Relaxed structures from a DFT study of Ir on Al's site in MgAl2O4 (Fd-3m)

They can include metastable forms and reference structures, such as a clean host or a free molecule. Learned potentials proposed many of the starting structures, and made any amorphous part.

A periodic cell (Al23IrMg12O48, charge -1, net moment 1 μB), relaxed in DD-RSH-CAM:
84
Lattice="-8.0847 -4.0424 4.0424 -4.0424 4.0424 8.0847 -4.0424 8.0847 -4.0424" pbc="T T T"
Al -4.008 6.155 -1.995
O -5.948 6.2 -1.921
O -9.91 4.001 -0.158
Al -8.042 4.047 -0.053
O -4.188 6.209 -0.08
O -5.999 7.973 -0.091
Al -2.034 2.033 -0.014
Al -6.069 6.069 -0.005
O -3.938 1.917 0.103
O -6.14 4.164 0.082
O -7.95 5.927 0.07
Mg -7.088 1.03 1.002
Mg -11.174 4.961 0.953
Mg -7.104 9.091 1.044
O -7.938 4.094 1.817
O -3.941 0.12 1.903
O -2.156 1.918 1.902
O -6.191 5.937 1.911
Al -2.035 0.011 2.033
Al -10.079 0.074 2.049
O -10.154 1.984 1.974
Al -4.048 2.026 2.016
Al -6.062 4.041 2
Al -8.132 5.982 1.985
O -8.278 7.857 1.982
O -5.941 2.134 2.131
O -4.156 3.932 2.13
O -10.07 6.109 2.058
O -8.182 -0.103 2.15
O -12.285 4.002 2.217
Mg -5.055 -1.021 3.035
Mg -9.051 3.129 3.077
Mg -5.097 7.088 3.051
O -8.331 5.761 3.797
O -10.146 7.857 3.85
O -8.22 -1.92 3.908
O -9.977 -0.103 3.946
O -4.158 2.135 3.929
O -5.942 3.92 3.925
Al -8.091 0.004 4.037
Al -6.063 2.019 4.046
Al -4.047 4.047 4.036
Al -10.143 5.982 3.996
Ir -8.092 8.091 4.037
O -6.204 0.112 4.127
Al -12.181 4.047 4.085
O -7.962 1.929 4.166
O -10.311 4.094 4.189
O -12.058 5.927 4.178
O -6.037 8.322 4.222
O -7.848 10.426 4.279
Mg -11.126 1.029 5.04
Mg -7.086 5.042 5.041
Mg -11.084 9.091 5.023
O -8 0.112 5.923
O -3.936 4.175 5.931
O -10.217 5.937 5.937
Al -6.104 -0.065 6.024
O -6.169 1.888 5.959
O -12.046 4.164 5.988
Al -8.082 2.019 6.065
Al -10.127 4.041 6.066
Al -12.132 6.069 6.058
O -12.219 7.972 6.129
O -7.905 8.322 6.09
O -9.997 2.134 6.187
O -8.203 3.92 6.185
O -14.049 6.201 6.18
O -5.971 6.206 6.157
Mg -9.077 7.088 7.031
Mg -9.093 -1.021 7.073
Mg -5.053 3.052 7.075
O -12.208 6.21 7.939
O -8.198 2.135 7.969
O -9.998 3.932 7.972
Al -10.112 2.026 8.079
Al -8.092 4.047 8.081
Al -14.123 6.155 8.12
O -10.225 0.12 8.187
O -12.025 1.917 8.189
O -6.197 4.175 8.192
O -10.226 1.918 9.972
Al -10.095 0.011 10.092
Al -12.142 2.033 10.094

A periodic cell (Al23IrMg12O48, charge -2), relaxed in DD-RSH-CAM:
84
Lattice="-8.0847 -4.0424 4.0424 -4.0424 4.0424 8.0847 -4.0424 8.0847 -4.0424" pbc="T T T"
Al -3.989 6.218 -1.993
O -5.941 6.227 -1.93
O -9.815 4.066 -0.212
Al -7.991 4.05 -0.1
O -4.212 6.214 -0.063
Al -2.038 2.03 -0.025
O -6.094 4.167 0.046
Al -6.068 6.071 -0.001
O -6.043 7.971 -0.046
O -3.942 1.92 0.092
O -7.92 5.925 0.056
Mg -11.228 4.812 0.899
Mg -7.096 1.043 0.999
Mg -7.138 9.081 1.105
O -7.888 4.038 1.733
O -3.948 0.121 1.904
O -2.172 1.927 1.9
O -6.194 5.914 1.924
Al -10.081 0.125 2.046
O -10.113 2.035 2.015
Al -4.049 2.024 2.016
Al -6.049 4.03 1.983
Al -8.15 5.925 1.986
O -10.109 6.05 2.019
O -8.299 7.791 1.982
Al -10.151 7.966 1.977
O -8.184 -0.101 2.147
Al -2.048 0.023 2.054
O -5.927 2.123 2.13
O -4.149 3.927 2.129
O -12.34 4.067 2.312
Mg -5.053 -1.038 3.044
Mg -9.002 3.265 3.127
Mg -5.153 7.102 3.085
O -8.418 5.397 3.71
O -10.145 7.791 3.829
O -8.23 -1.929 3.898
O -9.98 -0.101 3.944
O -4.155 2.127 3.939
O -5.935 3.911 3.924
Al -8.094 0.002 4.033
Al -4.05 4.044 4.04
Al -10.142 5.925 3.978
Ir -8.1 8.113 4.027
O -6.209 0.106 4.124
Al -6.061 2.016 4.054
Al -12.228 4.05 4.136
O -7.957 1.935 4.171
O -10.396 4.038 4.24
O -12.072 5.925 4.208
O -6.047 8.393 4.234
O -7.744 10.831 4.384
Mg -11.128 1.042 5.032
Mg -7.106 5.052 5.021
Mg -11.023 9.08 4.99
O -8.004 0.106 5.919
O -3.938 4.176 5.923
O -10.204 5.914 5.933
O -6.165 1.874 5.963
O -12.081 4.167 6.032
Al -8.074 2.016 6.067
Al -10.144 4.03 6.079
Al -12.129 6.071 6.06
O -5.982 6.219 6.145
O -12.175 7.971 6.086
O -7.893 8.393 6.08
O -9.998 2.122 6.201
O -8.204 3.911 6.193
O -14.057 6.228 6.186
Mg -9.043 7.101 6.975
Mg -9.084 -1.039 7.074
Mg -5.023 3.013 7.105
O -12.191 6.215 7.915
O -8.188 2.127 7.972
O -10 3.927 7.979
Al -10.112 2.024 8.079
Al -8.088 4.044 8.078
Al -14.121 6.217 8.139
O -10.223 0.121 8.179
O -12.036 1.921 8.186
O -6.205 4.176 8.19
O -10.227 1.927 9.956
Al -10.074 0.024 10.08
Al -12.153 2.03 10.09

A periodic cell (Al23IrMg12O48, charge +4), relaxed in DD-RSH-CAM with forces of up to 0.51 eV/Å left:
84
Lattice="-8.0847 -4.0424 4.0424 -4.0424 4.0424 8.0847 -4.0424 8.0847 -4.0424" pbc="T T T"
O -5.901 6.172 -1.912
Al -4.05 6.177 -1.918
O -9.987 3.949 -0.082
O -4.141 6.174 -0.094
O -5.934 7.96 -0.116
Al -2.021 2.02 0.033
Al -8.059 4.047 -0.015
Al -6.058 6.069 0.004
O -3.911 1.913 0.123
O -6.183 4.177 0.128
O -7.977 5.963 0.103
Mg -6.989 9.188 0.919
Mg -7.028 1.001 1.017
Mg -11.124 5.102 1.004
O -3.909 0.111 1.904
O -10.274 1.828 1.854
O -2.131 1.912 1.919
O -7.991 4.144 1.913
Al -8.067 5.957 1.926
O -6.218 5.964 1.923
Al -2.03 0.032 2.014
Al -4.037 2.026 2.027
Al -6.044 4.019 2.039
O -8.181 -0.09 2.133
Al -9.979 -0.011 2.147
O -5.943 2.139 2.135
O -12.211 3.949 2.14
O -4.165 3.942 2.149
O -9.926 6.267 2.198
O -8.116 8.006 2.208
Mg -5.049 -0.991 2.996
Mg -4.951 6.993 2.959
Mg -9.079 2.992 3.051
O -8.203 -1.878 3.924
O -9.995 -0.09 3.946
O -4.164 2.139 3.932
O -5.954 3.925 3.94
Al -8.08 0.005 4.048
Al -6.054 2.032 4.021
Al -4.035 4.047 4.046
O -8.166 6.219 3.969
O -9.924 8 4.007
Ir -8.078 8.098 4.048
Al -12.142 4.048 4.068
O -10.215 4.147 4.137
Al -10.199 5.962 4.061
O -6.233 8.176 4.086
O -7.997 9.966 4.13
O -6.164 0.1 4.151
O -7.956 1.888 4.172
O -12.024 5.963 4.151
Mg -11.11 1.002 5.099
Mg -7.004 4.995 5.124
Mg -11.206 9.184 5.133
Al -6.181 0.021 5.95
O -12 4.176 5.945
O -10.204 5.964 5.913
O -8.039 8.174 5.889
O -7.979 0.1 5.963
O -6.157 1.854 5.97
O -3.929 4.169 5.964
Al -8.107 2.033 6.074
Al -10.089 4.021 6.083
Al -12.121 6.068 6.069
O -9.993 2.14 6.184
O -8.188 3.925 6.174
O -14.038 6.174 6.226
O -5.959 6.241 6.168
O -12.243 7.961 6.193
Mg -5.113 3.1 7.015
Mg -9.131 -0.992 7.079
Mg -9.167 6.994 7.176
O -8.197 2.139 7.964
O -9.978 3.941 7.962
O -12.221 6.174 7.988
Al -10.101 2.026 8.09
Al -8.082 4.047 8.092
Al -14.044 6.176 8.077
O -10.224 0.111 8.218
O -12.006 1.913 8.217
O -6.164 4.17 8.198
O -10.208 1.913 9.997
Al -10.113 0.033 10.098
Al -12.094 2.02 10.107

A periodic cell (Al23IrMg12O48, charge +4, net moment 4 μB), relaxed in DD-RSH-CAM with forces of up to 0.19 eV/Å left:
84
Lattice="-8.0847 -4.0424 4.0424 -4.0424 4.0424 8.0847 -4.0424 8.0847 -4.0424" pbc="T T T"
Al -6.049 8.103 -2.005
Al -4.041 6.15 -1.93
O -5.907 6.171 -1.912
O -9.988 3.942 -0.102
O -4.148 6.171 -0.096
O -5.947 7.956 -0.115
Al -2.002 2.032 0.025
Al -8.062 4.042 -0.022
Al -6.065 6.052 0
O -3.901 1.9 0.131
O -6.18 4.155 0.115
O -7.979 5.948 0.098
Mg -7.019 9.155 0.948
Mg -7.042 1.046 1.019
Mg -11.117 5.086 1.002
O -3.909 0.105 1.931
O -10.259 1.858 1.861
O -2.132 1.901 1.914
O -7.99 4.132 1.904
O -6.224 5.947 1.914
Al -8.09 5.96 1.93
Al -4.033 2.038 2.042
Al -6.059 4.027 2.029
O -8.172 -0.081 2.119
Al -10.008 -0.001 2.104
O -5.942 2.138 2.144
O -12.22 3.94 2.134
O -4.17 3.94 2.155
O -9.954 6.218 2.168
O -8.179 8.006 2.159
Mg -5.058 -1.003 3.026
Mg -9.093 2.986 3.022
Mg -5.005 7.002 2.969
O -8.188 -1.882 3.917
O -9.982 -0.093 3.932
O -4.168 2.145 3.943
O -8.186 6.191 3.95
Al -8.075 0.001 4.039
Al -6.065 2.036 4.042
O -5.967 3.935 3.953
Al -12.169 4.042 4.039
Al -4.041 4.045 4.047
Al -10.203 5.98 4.026
O -9.974 7.997 3.953
Ir -8.086 8.084 4.043
O -10.23 4.135 4.12
O -12.037 5.943 4.142
O -6.203 8.16 4.125
O -7.994 9.968 4.135
O -6.174 0.115 4.16
O -7.975 1.912 4.193
Mg -11.123 0.985 5.074
Mg -7.001 5.071 5.086
Mg -11.17 9.148 5.121
O -12.031 4.155 5.933
O -3.919 4.182 5.95
O -10.23 5.943 5.892
O -8.004 8.16 5.925
Al -6.142 0.005 5.983
O -7.977 0.083 5.964
O -6.198 1.89 5.975
Al -10.199 4.007 5.974
Al -8.117 1.943 6.086
Al -12.139 6.073 6.051
O -9.997 2.129 6.175
O -8.276 3.957 6.232
O -14.043 6.171 6.215
O -5.941 6.222 6.174
O -12.247 7.958 6.18
Mg -5.082 3.086 7.014
Mg -9.126 -1.02 7.073
Mg -9.155 6.986 7.139
O -9.876 3.984 7.852
O -8.191 2.138 7.966
O -12.221 6.165 7.968
Al -10.084 1.955 8.066
Al -14.058 6.156 8.081
O -10.218 0.098 8.205
O -11.98 1.935 8.195
Al -7.991 4.035 8.192
O -6.151 4.157 8.202
O -10.197 1.933 9.96
Al -10.108 0.018 10.1
Al -12.092 2.033 10.1

A periodic cell (Al23IrMg12O48, charge +4, net moment 2 μB), relaxed in HSE06 with forces of up to 0.17 eV/Å left:
84
Lattice="-8.0847 -4.0424 4.0424 -4.0424 4.0424 8.0847 -4.0424 8.0847 -4.0424" pbc="T T T"
Al -6.05 8.101 -2.009
Al -4.038 6.146 -1.932
O -5.909 6.166 -1.919
O -9.991 3.947 -0.099
O -4.144 6.167 -0.09
O -5.951 7.958 -0.112
Al -2.004 2.032 0.024
Al -8.062 4.042 -0.023
Al -6.064 6.054 -0.002
O -3.907 1.904 0.123
O -6.175 4.154 0.112
O -7.981 5.951 0.091
Mg -7.022 9.149 0.95
Mg -7.044 1.042 1.02
Mg -11.118 5.086 1.003
O -3.914 0.102 1.927
O -10.253 1.863 1.867
O -2.129 1.905 1.917
O -7.992 4.127 1.905
Al -8.093 5.966 1.932
O -6.222 5.953 1.919
Al -4.032 2.035 2.039
Al -6.061 4.029 2.028
O -8.169 -0.08 2.118
Al -10.014 -0.001 2.1
O -5.945 2.135 2.139
O -12.216 3.945 2.131
O -8.182 8.001 2.138
O -4.167 3.943 2.152
O -9.962 6.214 2.161
Mg -5.056 -0.999 3.026
Mg -9.094 2.988 3.02
Mg -5.007 7.009 2.972
O -8.185 -1.885 3.921
O -9.986 -0.09 3.936
O -4.165 2.141 3.946
O -8.191 6.172 3.945
O -9.994 7.994 3.95
Al -8.077 0.003 4.043
Al -6.063 2.035 4.041
O -5.97 3.938 3.955
Al -12.164 4.041 4.042
Al -4.041 4.044 4.047
Al -10.201 5.983 4.025
Ir -8.086 8.082 4.042
O -10.224 4.131 4.114
O -12.042 5.947 4.139
O -6.183 8.164 4.13
O -7.987 9.985 4.14
O -6.172 0.114 4.154
O -7.975 1.919 4.184
Mg -11.122 0.987 5.075
Mg -7.024 5.05 5.099
Mg -11.169 9.145 5.115
O -12.029 4.154 5.94
O -10.22 5.949 5.897
O -8 8.165 5.945
Al -6.14 0.007 5.987
O -7.982 0.087 5.967
O -6.187 1.896 5.977
Al -10.18 4.009 5.98
O -3.921 4.18 5.953
Al -8.111 1.963 6.082
Al -12.136 6.07 6.051
O -10 2.128 6.175
O -8.265 3.952 6.226
O -14.048 6.165 6.213
O -5.948 6.216 6.169
O -12.243 7.96 6.174
Mg -5.074 3.083 7.02
Mg -9.123 -1.017 7.071
Mg -9.151 6.994 7.135
O -9.908 3.974 7.882
O -8.19 2.137 7.969
O -12.214 6.162 7.97
Al -10.085 1.954 8.069
Al -14.059 6.151 8.083
O -10.216 0.092 8.203
O -11.986 1.939 8.195
Al -7.998 4.035 8.171
O -6.144 4.155 8.196
O -10.195 1.937 9.967
Al -10.106 0.016 10.102
Al -12.095 2.033 10.103
